DFT results

alpha-Rh₂O₃, (0001)-oriented surface, 18.7 Å film by GGA-PBE → ionization energy 4.95 eV
trigonal Tl₂Ga₂Se₃Te in P3m1, no. 156, Mg_Tl defect (next to 3 Te and 1 Tl), 12.5% Mg by PBE+D4 (remark: doubtful) → net spin moment of the cell 0.465 μB, largest spin moment on one atom 0.064 μB
tetragonal SrCaAu₄O₈ in I4̄, no. 82 by revPBE → highest zone-centre vibration of the computed cell 573.1 cm⁻¹, energy of mixing from SrAu2O4 and CaAu2O4 in the I41/a structure 3.153 meV/atom
trigonal ScZr in P3m1, no. 156, V_Zr⁰ defect (site 5 of 5), 40-atom cell, Sc-rich by GGA-PBE → formation energy 2.14 eV
orthorhombic TiVSi₄ in Amm2, no. 38, (010)-oriented surface, 5.2 Å film by rVV10 (remark: doubtful: it includes the strain energy of another functional's geometry) → surface energy 1.94 J/m²
monoclinic CoNiGeSi in P2₁, no. 4, (100)-oriented surface, 4.6 Å film by GGA-PBEsol (remark: doubtful: it includes the strain energy of another functional's geometry) → surface energy 1.40 J/m²
Nb6AlAu in Pm-3 by PET-MAD-S 1.6 (machine-learned potential) → bulk modulus 145 GPa
orthorhombic ordered Hf₀.₅Ti₀.₅Si in Pmn2₁, no. 31 by RPBE → density of states within about 0.2 eV of the Fermi level 0.265 states/eV per atom
triclinic In₂GaAlSb₄ in P1, no. 1, Hg_Ga defect, 1 in 4 by PBE+D3 (remark: doubtful: it includes the strain energy of another functional's geometry) → substitution energy 0.80 eV
rhombohedral GeSb₂Se₂Te₂ in R3m, no. 160 by DFT-LDA (remark: doubtful: it includes the strain energy of another functional's geometry) → formation energy -0.12 eV per atom
monoclinic ordered Hf₀.₇₅Zr₀.₂₅Se₂ in C2/m, no. 12, 2D sheet, 1 layer by PBE+D3(BJ) → cleavage energy 0.44 J/m²
InSbSe3 in C2/m, sheet, 1 layer by r²SCAN → calculated band gap 0.00 eV; vs experiment: bulk InSbSe3 (Pnma): band gap = 0.92 eV (optical measurement)
paraguanajuatite (Bi₂Se₃), 2D sheet, 3 layers by PBEsol+D3 → electron affinity 4.98 eV
cristobalite-type AlPO₄ in I4̄, no. 82, (100)-oriented surface, 5.1 Å film by MACE-MPA-0 (machine-learned potential) → surface energy 0.53 J/m²
WC-type MoP, (112̄0)-oriented surface, 4.8 Å film by GGA-PBEsol → work function 4.80 eV
trigonal Hf₃CN₂ in P3̄m1, no. 164, P_C defect, 1 in 4 by GGA-PBEsol → lattice constant a 3.249 Å, lattice constant c 7.910 Å, mean distance from the doped site to its 6 nearest neighbours 2.417 Å, change in volume per atom 3.542 %
Ta3Nb2VN6 in P-6 by PET-OMat-S (machine-learned potential) → volume 11.3 Å³ per atom
anatase TiO₂, vanadium replacing Ti, under +0.75% of biaxial strain in the (001) plane, 25% V by GGA-PBEsol → net spin moment of the cell 0.980 μB, largest spin moment on one atom 0.842 μB
PtPdSi2 in Pmn21, (100) surface, 3.6 Å film by vdW-DF-cx → work function 4.93 eV
ecandrewsite (ZnTiO₃), (0001)-oriented surface, 9.2 Å film by GGA-PBEsol → surface energy 0.62 J/m²
orthorhombic YSc₃Al₂N₆ in Pmm2, no. 25 by GGA-PBEsol → hole mass (harmonic mean over directions) 0.385 m_e
orthorhombic TaWSi₄ in Cmmm, no. 65, (010)-oriented surface, 15.9 Å film by r2SCAN+SOC → calculated band gap 0.00 eV
layered hexagonal AlN, O_N defect, 1 in 24 by GGA-PBEsol → substitution energy 0.27 eV
tetragonal Fe₂CoNi in P4/mmm, no. 123, (110)-oriented surface, 5.1 Å film by vdW-DF-C09 → density of states within about 0.2 eV of the Fermi level 1.247 states/eV per atom, spin polarisation near the Fermi level -40.71 %, largest spin moment on one atom 2.828 μB